Task: estimate the DFT-PBE result for ZnCdSeTe (space group P3m1, trigonal).
Answer: mean atomic volume 30 Å3/atom

Q: What does SevenNet-0 (machine-learned potential) give for BaCaSn2O6 (space group Fm-3m)?
A: The mean atomic volume is 14 Å3/atom.

Task: estimate the DFT (r2SCAN) result for AlInN₂ (space group P3m1, trigonal).
Answer: mean atomic volume 13 Å3/atom

Task: estimate the DFT-PBE result for HfTiO4 (space group C2/m).
Answer: mean atomic volume 13 Å3/atom

Q: What does DFT-PBEsol give for Ge₂Sb₂Se₅ (space group Cm, monoclinic)?
A: The mean atomic volume is 25 Å3/atom.

Task: estimate the DFT-PBEsol result for HgCaSb (space group P6̄2m, hexagonal).
Answer: mean atomic volume 27 Å3/atom

Q: What does DFT-PBEsol give for hcp Al (space group P63/mmc)?
A: The mean atomic volume is 16 Å3/atom.
In the lab, Al (Fm-3m) shows a volume of 16.60 Å³/atom (diffraction).

Q: What does DFT-PBE give for Cd₂SSe (space group P3m1, trigonal)?
A: The mean atomic volume is 28 Å3/atom.